{"formula": "Ag8Ta", "sg": "I4/mmm, No. 139", "case": "(001) biaxial strain, ε = +0.8%", "xc": "PET-OMat-S (machine-learned potential)", "volume [Å3/atom]": 17.9}
{"formula": "CuPdLa2Ge2", "sg": "P-6m2, No. 187", "xc": "r²SCAN", "volume [Å3/atom]": 22.7}
{"formula": "Nb7Ge", "sg": "I4/mmm", "case": "+3% uniaxial strain along [110]", "xc": "PBEsol", "volume [Å3/atom]": 17.3}
{"formula": "CoGaF6", "sg": "R-3, No. 148", "case": "7.5 GPa", "xc": "PET-OMat-S (machine-learned potential)", "volume [Å3/atom]": 10.3}
{"formula": "La4Ni6Au2SiGe7", "sg": "I-42m", "xc": "r²SCAN", "volume [Å3/atom]": 17.8}
{"formula": "NaSeO2F", "sg": "P21/m", "xc": "r²SCAN", "volume [Å3/atom]": 14.8}
{"formula": "delafossite copper scandium oxide", "sg": "R-3m, No. 166", "xc": "PBEsol+U", "volume [Å3/atom]": 12.6, "observed": "volume 12.75 Å³/atom (diffraction)"}
{"formula": "Ba3GeS4", "sg": "P4/mmm", "xc": "rSCAN", "volume [Å3/atom]": 30.3}
{"formula": "HgCd3S2Se2", "sg": "R3m, No. 160", "xc": "PBEsol", "volume [Å3/atom]": 26.7}
{"formula": "Bi2Si3S9", "sg": "P63/m, No. 176", "xc": "HSE06+D3", "volume [Å3/atom]": 26.1}
{"formula": "AlB2-type TaB2", "sg": "P6/mmm", "xc": "TM", "volume [Å3/atom]": 9.1, "observed": "volume 8.81 Å³/atom (diffraction)"}
{"formula": "Fe11Si5", "sg": "Pm-3m, No. 221", "xc": "PBEsol", "volume [Å3/atom]": 10.4}
{"formula": "Al6N5Sb", "sg": "R3, No. 146", "xc": "PET-OMAD-S (machine-learned potential)", "volume [Å3/atom]": 12.7}
{"formula": "Ni15Pt", "sg": "P-6m2, No. 187", "xc": "SevenNet-l3i5 (machine-learned potential)", "volume [Å3/atom]": 11.2}
{"formula": "AlNaSe2", "sg": "I-42d, No. 122", "case": "-1.6% uniaxial strain parallel to [110]", "xc": "HSE06", "volume [Å3/atom]": 26.4, "observed": "unstrained AlNaSe2 (C2/c): volume 24.88 Å³/atom (diffraction)"}
{"formula": "InCuAl2O4", "sg": "P-6m2", "xc": "r²SCAN", "volume [Å3/atom]": 10.8}
{"formula": "Ga12Zr", "sg": "Fm-3m, No. 225", "xc": "TM", "volume [Å3/atom]": 21.6}
{"formula": "Si3CGe2", "sg": "P-4m2, No. 115", "xc": "r²SCAN", "volume [Å3/atom]": 17.1}
{"formula": "Mn6Cd4TeS3Se6", "sg": "Pm, No. 6", "case": "ferromagnetic order", "xc": "PBEsol", "volume [Å3/atom]": 25.5}
{"formula": "PbCuY", "sg": "P63/mmc, No. 194", "xc": "r²SCAN", "volume [Å3/atom]": 22.6}
{"formula": "GaAu4Ca2Ge3", "sg": "P-4m2, No. 115", "xc": "AM05", "volume [Å3/atom]": 20.1}
{"formula": "SnIn4Ni3", "sg": "P4mm, No. 99", "case": "+0.75% uniaxial strain parallel to [110]", "xc": "SevenNet-0 (machine-learned potential)", "volume [Å3/atom]": 18.6}
{"formula": "Ti3SrBa2O9", "sg": "Cm, No. 8", "xc": "SevenNet-0 (machine-learned potential)", "volume [Å3/atom]": 13.1}
{"formula": "HgMg4Se2Te3", "sg": "R3m", "case": "-0.8% uniaxial strain along [11-20]", "xc": "PBEsol", "volume [Å3/atom]": 30.6}
{"formula": "CdI2-type nickel dioxide", "xc": "optB88-vdW", "remark": "doubtful: it relaxed to a cell whose proportions differ from the given one's by over 8%", "volume [Å3/atom]": 9.9}
{"formula": "PdTiSi", "sg": "Pnma, No. 62", "xc": "r²SCAN", "volume [Å3/atom]": 14.7}
{"formula": "HgCdCu4Br8", "sg": "Amm2, No. 38", "xc": "GFN1-xTB (tight binding)", "volume [Å3/atom]": 28.0}
{"formula": "AuRh2", "sg": "P-3m1, No. 164", "xc": "PBEsol", "volume [Å3/atom]": 14.7}
{"formula": "Ti3Si5C8", "sg": "P3m1", "xc": "HSE06", "volume [Å3/atom]": 11.3}
{"formula": "Ir4TaCa2Si3", "sg": "P-4m2, No. 115", "xc": "PBEsol", "volume [Å3/atom]": 17.3}
{"formula": "CuCa", "sg": "Pm-3m, No. 221", "xc": "mBEEF", "volume [Å3/atom]": 23.2}
{"formula": "VNb2Si2", "sg": "P4/mbm, No. 127", "xc": "BLYP", "volume [Å3/atom]": 15.8}